Simulation summary

B3 LiCl / HSE06 / calculated bandgap energy 7.15 eV [measured: LiCl (NaCl structure, Fm-3m): band gap = 9.5 eV (approximate value)]
Zn2MgO3 (space group P3m1), under biaxial strain of -1.5% in the (10-10) plane / HSE06@PBE / calculated bandgap energy 3.00 eV [measured: Zn2MgO3 (alloy, P63mc): band gap = 3.99 eV (film, optical transmission)]
ZrGeSi4N8 (space group Pm), ε_[001] = +3%, uniaxial / HSE06@PBE / calculated bandgap energy 3.73 eV
BiLiO2 (space group P4mm) / vdW-DF2 / calculated bandgap energy 1.30 eV
Si5C4Ge (space group I-4), under biaxial strain of +1% in the (001) plane / HSE06@PBE / calculated bandgap energy 1.58 eV
Ag8LuKSb4 (space group C2/m) / PBE / calculated bandgap energy 0.00 eV
MgSiN2 (space group R-3m) / SCAN / calculated bandgap energy 4.85 eV [measured: MgSiN2 (wurtzite-type superstructure, orthorhombic, Pna21): band gap = 5.6 eV (powder, X-ray absorption and emission spectroscopy)]
InAuSb2 (space group P3m1) / HSE06 / calculated bandgap energy 0.00 eV
Ti3AlC2 (space group P63/mmc), -3% biaxial strain in the (0001) plane / r2SCAN / calculated bandgap energy 0.00 eV [measured: unstrained Ti3AlC2 (MAX phase, P63/mmc): band gap = 0 eV (a metal, no gap)]
GaAlN2 (space group Cm), -3.6% biaxial strain in the (100) plane / PBE / calculated bandgap energy 2.93 eV
ZnHgTe2 (space group R3m) / r2SCAN0 / calculated bandgap energy 1.45 eV
FeV6Ge (space group Pm-3) / PBE / calculated bandgap energy 0.00 eV
beta-Mg3As2 (space group P-3m1) / HSE06 / calculated bandgap energy 1.51 eV [measured: Mg3As2 (cubic, Ia-3): band gap = 2.6 eV]
Al4TeSe2S (space group P3m1) / HSE06@PBE / calculated bandgap energy 1.18 eV
Bi2RuFeO6 (space group R3) / HSE06 (remark: doubtful) / calculated bandgap energy 0.00 eV
Pb2ScPS6 (space group Fm-3m), at 8 gigapascals / PBEsol / calculated bandgap energy 0.00 eV